DFT-r2SCAN gives trigonal Al3 Ga3 N5 P1 [P3m1] an average DOS within approximately ±0.4 eV of the Fermi level of 0.035 states/eV per atom.

DFT (LDA) predicts that trigonal S1 Te1 Zn2 [P3m1] has a computed minimum direct band gap of 0.149 eV.

DFT (LDA) gives an Ir substitutional in fcc Ni (on 1 of 27 sublattice sites) (remark: doubtful) a net spin magnetisation per cell of 16.27 μB.

PW91 predicts that a (11-20)-oriented rhombohedral Al2 As1 P1 surface [R3m] (5.9 Å thick layer) (remark: doubtful: it includes the strain energy of another functional's geometry) has a surface energy σ of 0.89 J/m².

DFT-PBE predicts that the (11-20) surface of MgZnO2 [R3m] (8.2 Å film) has an ionisation energy of 5.53 eV.

PBE+D3(BJ) predicts that a Cu substitutional on Sn in tetragonal SnO (doped at 1 in 16, biaxially strained by -0.75% in the (001) plane) has a ΔE_sub of 2.24 eV.

MACE-MPA-0 (machine-learned potential) gives orthorhombic Ni3 Pd2 Pt1 Si3 [Amm2] a K_0 of 181 GPa.

DFT-PBE predicts that a Ta substitutional on Hf (site 2 of 2) in orthorhombic Hf3 O8 Zr1 [Pmm2] (on 1 of 6 sublattice sites) has a net spin magnetisation per cell of 0.986 μB and a largest local magnetic moment (spin contribution) of 0.660 μB.

MACE-MPA-0 (machine-learned potential) gives a (100)-oriented monoclinic As2 Ga1 In1 surface [C2] (8.4 Å thick layer) a surface energy σ of 0.47 J/m².

MACE-MPA-0 (machine-learned potential) gives triclinic Al2 As5 Ga4 P1 [P1] a shear modulus (VRH average) of 35.17 GPa, a Young's modulus (Voigt–Reuss–Hill average) of 91.33 GPa, a highest Γ-point phonon frequency of the simulation cell of 373.6 cm-1, a ΔH_mix relative to Ga2AlP3 (Cc) and Ga2AlAs3 (Cc) of 0.179 meV/atom, a ν_H of 0.299 and a Vickers hardness (empirical model) of 5.310 GPa.

EAM (force field) gives gamma-TiCu [P4/nmm] a volume per atom of 14.8 Å³ per atom. Experiment gives it a volume of 14.22 Å³/atom (diffraction).

PBE+D3(BJ) gives InGaS2 [P63mc] a volume per atom of 23.8 Å³ per atom.

DFT-PBEsol predicts that orthorhombic N3 Nb1 Ti1 Zr1 [Imm2] has a volume per atom of 10.6 Å³ per atom.

DFT-PBEsol gives tetragonal Cd1 Cu3 Th8 [P422] a longitudinal sound speed in the polycrystalline material of 3.225 km/s, a v_t (polycrystal) of 1.648 km/s and an elastic Debye temperature θ_D of 187.2 K.

DFT-PBEsol predicts that the (0001) surface of Mn3Sn [P63/mmc] (4.2 Å film) has a work function Φ of 4.52 eV.

DFT-r2SCAN gives a (010)-oriented monoclinic In2 N4 Sc1 Y1 surface [Cm] (8.3 Å thick layer) a computed bandgap energy of 0.32 eV.

DFT-HSE06 predicts that rock-salt MgO has a computed bandgap energy of 6.15 eV. In the lab, it shows a band gap of 8.0 eV (rock-salt, approximate value).

DFT-PBEsol predicts that a (100)-oriented monoclinic Hf1 O4 Ti1 surface [C2/m] (10.1 Å thick layer) has an ionisation energy of 5.99 eV.

PET-OMat-S (machine-learned potential) gives a (100)-oriented tetragonal Cu1 Ti2 surface [I4/mmm] (5.8 Å thick layer) a surface energy σ of 1.98 J/m².

DFT-PBEsol gives a Sc substitutional on Hf in a sheet of Hf1 Ta1 Te4 (16.7% Sc substitution) an average DOS within approximately ±0.4 eV of the Fermi level of 0.444 states/eV per atom.

DFT-HSE06 predicts that a (010)-oriented orthorhombic Hg2 Te3 Zn1 surface [Imm2] (6.7 Å thick layer) has an ionisation energy of 5.43 eV.

MACE-MPA-0 (machine-learned potential) gives a neutral Cu-on-As antisite in hexagonal As1 Cu1 Eu1 [P6_3/mmc] (24 atoms per supercell, pure elements as reference) an E_f of 2.68 eV.

DFT-PBE predicts that a (010)-oriented monoclinic Ge1 O4 Sn1 surface [P2_1/c] (9.3 Å thick layer) has an ionisation energy of 7.96 eV.

DFT-PBE gives a (100)-oriented tetragonal Mo1 Ni1 O6 Sr2 surface [I4/m] (8.4 Å thick layer) (remark: not the ground state) a magnetic moment per atom of 0.15 μ_B/atom.